DFT results

Within MACE-MPA-0 (machine-learned potential), neutral O_i in B-ditantalum pentoxide (supercell size: 28 atoms, chemical potential limit: Ta-rich) is found to have a defect formation energy of 5.93 eV.

Within PBE+D3, SiCO4 (C2221, #20) (remark: doubtful: it includes the strain energy of another functional's geometry) is found to have an energy of formation of -1.85 eV/atom.

Within r2SCAN, HfTi3Si3Ge (Pm, #6) is found to have a volume of 15.6 Å³/atom.

LaNiBN (P4/nmm, #129) was studied in LDA, where its volume equals 12.4 Å³/atom. As measured, it has a volume of 13.29 Å³/atom (diffraction).

Neutral Cu_i in SrCuSb (P63/mmc, #194) (24-atom simulation cell, with respect to the elemental phases) was studied in PET-MAD-S 1.6 (machine-learned potential), where its defect formation energy equals 1.52 eV.

Within PBEsol, a (100) thin film of MnCoF4 (thickness ≈ 10 Å, indexed as {110} in the underlying tetragonal cell, Cl substituted for the outermost F) is found to have a mean distance to the nearest neighbour of 2.075 Å, a height between the outermost atoms of 10.28 Å and a distance from a replaced site to the nearest atom of the rest of the film of 2.354 Å.

The (11-20) surface of TaWN2 (P-6m2) (4.4 Å film) was studied in PBE, where its density of states within about 0.2 eV of the Fermi level equals 0.862 states/eV per atom.

The (1 1 0) surface of V2MnCo (P4/mmm, #123) (thickness t = 6.1 Å) was studied in r2SCAN (remark: doubtful), where its density of states within about 0.2 eV of the Fermi level equals 0.883 states/eV per atom, its spin polarisation near the Fermi level equals -30.19 % and its largest spin moment on one atom equals 2.515 μB.